Computed values

Calculations on Sc3Ga3WO12 [R3] with DFT-LDA yield a calculated band gap of 3.20 eV.
Calculations on NbNi9In2 [P4/mmm] (on the lattice of NbNi9Al2) with rSCAN yield a calculated band gap of 0.00 eV.
Calculations on RbKBrI [P4/mmm] (+3.6% biaxial strain in the (001) plane) with PBE+D3 yield a calculated band gap of 3.75 eV.
Calculations on H2NiO2 [P-3m1] (started as C2/m) with rev-vdW-DF2 yield a calculated band gap of 0.92 eV. In the lab, it shows an optical gap of 3.7 eV (approximate, p-type, discharged electrode material, optical absorption).
With r2SCAN+D3(BJ), we obtain for CuC5N3H4S [P21] (+1% biaxial strain in the (001) plane) a calculated band gap of 1.45 eV.
With B3PW91, we obtain for rocksalt calcium sulphide a calculated band gap of 4.29 eV. In experiments on it, the band gap is 4.41 eV.
Calculations on Cd2BiBr [P-6m2] with HSEsol yield a calculated band gap of 0.00 eV.
Calculations on titania [P3221] with HSE yield a calculated band gap of 5.07 eV. Measurements on TiO2 (anatase, I41/amd) find a band gap of 3.2 eV.